Calculated properties

| crystal | space group | system | method | remark | result | expt. |
|---|---|---|---|---|---|---|
| RuV3 | Fm-3m | (110) face, 4.2-Å-thick slab | HISS | - | work function 4.55 eV | - |
| wurtzite-derived Zn2PN3 | - | Se-on-P substitution (Se(P)), 1-in-6 replacement | DFT-LDA | - | net spin magnetization integrated over the cell 1 μB; maximum local spin moment 0.434 μB | - |
| SnSrBaO4 | Cmcm | - | HSE06 hybrid DFT | - | theoretical largest eigenvalue gap in the neighborhood of the Fermi level 4.417 eV; theoretical HOMO-LUMO gap 4.417 eV | - |
| Al7Ti3 | P-1 | neutral Al-on-Ti antisite (Al(Ti)) (next to 10 Al and 2 Ti), supercell size: 30 atoms | r2SCAN meta-GGA | - | average outward displacement of the defect's nearest neighbors 0.000 Å; max. displacement of host atoms 0.096 Å | - |
| Sn2AuPtSr | - | thin film exposing the (100) face, about 9 Å thick, orientation given in the ordered crystal's axes, with indium in place of the outermost tin | mBEEF | doubtful | DOS within ~0.2 eV of EF 0.489 states/eV per atom | - |
| Y4TeSe2 | R-3m | - | GGA-PBEsol | - | elastic stiffness constant C33 107.3 GPa; elastic stiffness constant C44 42.61 GPa; Hill-averaged Poisson ratio 0.286 | - |
| tantalum(IV) oxide | P21/c | (001) face, 7.6-Å-thick slab | r²SCAN+rVV10 | - | DOS within ~0.2 eV of EF 0.333 states/eV per atom | - |
| Mo2V7 | C2/m | (001) face, 8.5-Å-thick slab | r2SCAN meta-GGA | - | DOS within ~0.2 eV of EF 1.362 states/eV per atom | - |
| MoPt4 | I4/mmm | (110) surface, 3.9 Å film | EAM (force field) | - | E_surf 2.33 J/m^2 | - |
| KGaCr2O8 | C2/m | neutral K interstitial, 36-atom cell, from the pure elements | HSE06 hybrid DFT | doubtful: it includes the strain energy of another functional's geometry | formation energy -1.75 eV | - |
| Zr2HfS3Se3 | Cm | - | r²SCAN+D3(BJ) | - | ΔEf -1.72 eV atom⁻¹ | - |
| InPt8 | I4/mmm | - | PET-MAD-S 1.6 (machine-learned potential) | - | ΔEf -0.18 eV atom⁻¹ | - |
| nickelous chloride | P21/c | - | HSE06 hybrid DFT | - | theoretical bandgap energy 2.69 eV | NiCl2 (R-3m): band gap = 4.7 eV (single crystal, 100 K, photoconductivity) |
| Rb2N3I | P4/mbm | As-on-N substitution (As(N)) (5-fold site), 1-in-12 replacement | GGA-PBEsol | - | substitution energy E_sub 1.39 eV | - |
| stannite-type CZGeS | - | Cr-on-Cu substitution (Cr(Cu)), 1-in-10 replacement | r2SCAN meta-GGA | - | substitution energy E_sub 0.38 eV | - |
| Al2Ta3 | P4/mbm | - | EAM (force field) | - | bulk modulus B0 166 GPa | - |
| Bi2PtRbCs | Cmcm | - | GGA-PBEsol | - | ΔEf -0.35 eV atom⁻¹ | - |
| TiNi4 | I4/m | (110) surface, 11.9 Å film | HSE06 hybrid DFT | doubtful: it includes the strain energy of another functional's geometry | E_surf 2.33 J/m^2 | - |
| GaAgLa6 | I4/mmm | (100) face, 5.3-Å-thick slab | HSEsol | - | theoretical bandgap energy 0.00 eV | - |
| ordered TiMo4Ge1.5Si1.5 | P1 | neutral Si vacancy defect (v(Si)) (site 2 of 2), supercell size: 32 atoms | r2SCAN meta-GGA | - | DOS within ~0.4 eV of EF 0.531 states/eV per atom | - |
| Ir5W4Mg | P4/mmm | (110) face, 7.9-Å-thick slab | HISS | doubtful: it includes the strain energy of another functional's geometry | E_surf 3.58 J/m^2 | - |
| BiAu2Pd2 | P4/mbm | (100) face, 14.5-Å-thick slab | HSE06 hybrid DFT | doubtful: it includes the strain energy of another functional's geometry | E_surf 0.98 J/m^2 | - |
| Y7CoI12 | R-3 | - | GGA-PBEsol | - | bulk modulus B0 17 GPa | - |
| CuBaSi | P-6m2 | (11-20) face, 6.2-Å-thick slab | TM | - | DOS within ~0.2 eV of EF 0.674 states/eV per atom | - |